First-principles data

Calculations on La4SbAs2Te (space group P2/m) with r2SCAN+rVV10 yield a volume of 32 Å³ per atom.
Calculations on Y6Zn23 (space group Fm-3m) with r²SCAN yield a volume of 17 Å³ per atom.
With r²SCAN, we obtain for CaCu6Sb4 (calcium copper antimonide) (space group P-6) a volume of 18 Å³ per atom.
Calculations on Yb2Au2Pb (space group P4/mbm) with r²SCAN yield a volume of 24 Å³ per atom. As measured, Yb2Au2Pb (P42/mnm) has a volume of 24.11 Å³/atom (293 K, diffraction).
With r2SCAN+rVV10, we obtain for TlNbOCl4 (space group Pbca) a volume of 26 Å³ per atom.
With r²SCAN, we obtain for DyCoIn5 intermetallic (space group P4/mmm) a volume of 22 Å³ per atom.
Calculations on Mg2ZrIr (space group F-43m) with r²SCAN yield a volume of 18 Å³ per atom.
Calculations on C18H14FNO2 (space group P-1) with r2SCAN+rVV10 yield a volume of 9 Å³ per atom.
Calculations on Rh2IrZn9 intermetallic (space group P-1) with r²SCAN yield a volume of 14 Å³ per atom.
With r²SCAN, we obtain for Sr2GaVO6 (strontium gallium vanadium oxide) (space group Fm-3m) a volume of 11 Å³ per atom.
Calculations on IrPtCuGa (space group F-43m) with r²SCAN yield a volume of 14 Å³ per atom.
With r2SCAN+rVV10, we obtain for C10H14O2 (space group Cc) a volume of 8 Å³ per atom.